| crystal | space group | case | functional | remark | theoretical direct band gap [eV] | lab value |
|---|---|---|---|---|---|---|
| tetragonal MgBeHg2S4 | I-42m, No. 121 | - | TASK | - | 2.183 | - |
| trigonal CsGeSbI6 | P312, No. 149 | at p = 4 GPa | optB88-vdW | - | 1.991 | - |
| PH4Br | P4/nmm | +1.5% shear strain between [100] and [001] | DD-r²SCANH | - | 6.665 | - |
| t-HfO2 | - | - | PBEsol | - | 4.653 | HfO2 (phase not stated): smallest direct gap = 5.9 eV |
| Mg4ZnCdS6 | C2/m | at 10 GPa | DD-RSH-CAM | - | 3.368 | - |
| monoclinic SnSi5 | P2/m, No. 10 | - | revM11 | doubtful | 4.443 | - |
| orthorhombic Sc2Se3 | Immm, No. 71 | - | HSE06 | - | 2.215 | Sc2Se3 (Fddd): band gap = 2.13 eV |
| cubic GeN2 | Pa-3, No. 205 | constrained to the SiN2 lattice | HSE06 | - | 6.656 | - |
| Mg3CdTe4 | P-43m | at 1 GPa | PBEsol | - | 1.891 | Mg3CdTe4 (alloy, F-43m): band gap = 2.8 eV (film) |
| monoclinic AlIn3Ge2S2 | C2, No. 5 | constrained to the AlIn3Si2S2 lattice | HSE06 | - | 1.149 | - |
| trigonal CdBe5S5Se | P3m1, No. 156 | - | r²SCAN+D3(BJ) | - | 2.301 | - |
| scheelite-type SrMoO4 | I41/a, No. 88 | +1.5% biaxial (001) strain at constant perpendicular cell length | PBEsol | - | 3.719 | - |
| tetragonal Hg2Mg2Se3Te | P-4m2, No. 115 | - | B1WC | - | 1.027 | - |
| orthorhombic Y2S2BrI | Pmm2, No. 25 | constrained to the Sc2S2BrI lattice | r²SCAN0 | - | 3.818 | - |
| orthorhombic Ag2SnSeTe2 | Cmc21, No. 36 | - | r²SCAN+D3(BJ) | - | 0.179 | - |
| wolframite-type MgMoO4 | P2/c, No. 13 | - | rVV10 | - | 2.452 | MgMoO4 (C2/m): band gap = 4.97 eV (single crystal, optical absorption edge) |
| orthorhombic Sc2InYN4 | Cmmm, No. 65 | - | M06 | - | 2.523 | - |
| BaLaI5 | C2/c | - | PBEsol | - | 2.236 | - |
| KAlH2 | Cmcm | - | GW (G₀W₀@HSE06) | - | 2.665 | - |
| orthorhombic NaCd2InSe2S2 | Fmm2, No. 42 | - | WC | - | 1.108 | - |
| Ba2AlTaO6 | P4/mmm | - | LDA | - | 1.273 | - |
| InGa2PSb2 | I-4m2 | on the lattice of InGa2PAs2 | r²SCAN+D3(BJ) | - | 0.391 | - |
| monoclinic Ag2CdGeSe2Te2 | C2, No. 5 | uniaxially strained by +1% along [010], zero transverse strain | M06-SX | - | 0.833 | - |
| orthorhombic perovskite MgTiO3 | Pnma | - | r²SCAN0+SOC | - | 5.131 | MgTiO3 (R-3): band gap = 3.7 eV (298 K) |